Simulation summary

formula & symmetry & case & experiment & functional & remark & result \\
\hline
Hf3Pt & Pm-3n & - & - & DFT-r2SCAN & - & volume per atom 19.5 Å3/atom \\
Cs2LaReO6 & Fm-3m & - & - & DFT-PBE & - & formation energy from the elements -2.16 eV per atom \\
Cs$_3$Cu$_2$Br$_5$ & P2$_1$/m & - & - & DFT-HSE06 & - & calculated smallest direct gap 3.64 eV \\
Mg2MnZn & F-43m & - & - & DFT-r2SCAN & - & magnetic moment 0.99 Bohr magnetons per atom \\
LiSrScAs$_2$ & I$\bar{4}$m2 & - & - & DFT-HSE06 & - & calculated band gap 0.87 eV \\
calcium ferrite (CaFe$_2$O$_4$) & - & - & formation enthalpy = -1479.5 kJ/mol, or -2.1906 eV/atom (298 K) & DFT-r2SCAN & - & formation energy from the elements -2.14 eV per atom \\
LuPtGa2 & Cmcm & no spin & - & DFT-PBE & - & formation energy from the elements -0.88 eV per atom \\
BaAg$_2$SiO$_4$ & I$\bar{4}$2m & - & - & DFT-HSE06 & - & volume per atom 14.8 Å3/atom \\
Co$_7$Mo$_9$N$_{16}$ & P$\bar{3}$m1 & - & - & DFT-r2SCAN & - & calculated band gap 0.00 eV \\
La$_2$MgSi$_2$ & P4/mbm & - & - & DFT-r2SCAN & - & formation energy from the elements -0.72 eV per atom \\
Pd$_{2}$CeP$_{2}$ & I4/mmm, no. 139 & - & saturation moment per atom = 0.328 μB (ThCr2Si2-type tetragonal, single crystal, 2 K, SQUID magnetization) & DFT-r2SCAN & - & site magnetic moment (max.) 0.87 Bohr magnetons; magnetic polarization J 0.00 T; abs((N_↑ − N_↓)/(N_↑ + N_↓)) at E$_F$ 0.0 %; energy of the lowest non-ferromagnetic order relative to the ferromagnetic state -5 meV per magnetic atom \\
MnSc2VO6 & R3 & - & - & DFT-r2SCAN & the magnetic order is undecided & site magnetic moment (max.) 3.91 Bohr magnetons; magnetic polarization J 0.00 T \\
RbPt$_4$Sb$_2$ & Cmmm & - & - & DFT-r2SCAN & - & magnetic moment 0.00 Bohr magnetons per atom \\
CsTaTe3 & P63mc & - & - & DFT-HSE06 & - & calculated band gap 0.00 eV \\
K$_3$O(N$_3$) & P4/mbm & compare: mixture & - & DFT (LDA) & - & LDA equilibrium volume 18.30 Å3/atom; E$_f$ (LDA) -0.738 eV per atom \\
Cr2O3 & Fddd & - & Cr2O3 (R-3c): band gap = 3.4 eV & r2SCAN+U & - & calculated band gap 2.73 eV \\